With r²SCAN+D3(BJ), we obtain for C₁₈H₄Cl₄N₄S₄ (P-1) a mean atomic volume of 13.5 Å^3/atom. Measurements on it find a volume of 13.47 Å³/atom (93 K, diffraction).
Calculations on CrSO₆ (P4/mmm) with r2SCAN yield a mean atomic volume of 10.7 Å^3/atom.
Calculations on Rb₂InBiI₆ (Fm-3m) with PET-OMat-S (machine-learned potential) yield a mean atomic volume of 51.6 Å^3/atom.
With r²SCAN+rVV10, we obtain for SrGe₂I₆ (C2/m) (+1% biaxial strain in the (001) plane) a mean atomic volume of 39.6 Å^3/atom.
With LDA, we obtain for In3GaAs3Bi (Cm) a mean atomic volume of 28.0 Å^3/atom.
Calculations on Hf2SSe3 (P3m1) (-2% biaxial strain in the (0001) plane) with r²SCAN+D3(BJ) yield a mean atomic volume of 23.6 Å^3/atom.
With SevenNet-l3i5 (machine-learned potential), we obtain for potassium hexachlorotantalate(IV) (Fm-3m) (-0.5% biaxial strain in the (110) plane) a mean atomic volume of 29.4 Å^3/atom. When unstrained K2TaCl6 (Fm-3m) is measured, the volume is 27.72 Å³/atom (293 K, diffraction).
Calculations on Fe₂Ir₅ (Immm) with PBEsol (remark: not the ground state) yield a mean atomic volume of 13.2 Å^3/atom.
Calculations on LaY₅As₆ (C2/m) (-2% biaxial strain in the (010) plane) with PET-MAD-S 1.6 (machine-learned potential) yield a mean atomic volume of 24.7 Å^3/atom.
With rVV10, we obtain for ZnSnSeTe (Amm2) a mean atomic volume of 28.5 Å^3/atom.
With r²SCAN+rVV10, we obtain for Sb₂AuTe₄ (P3m1) a mean atomic volume of 31.3 Å^3/atom.
Calculations on Ti₆MoFe (I4/mmm) (+0.75% uniaxial strain along [001]) with PBEsol yield a mean atomic volume of 15.3 Å^3/atom.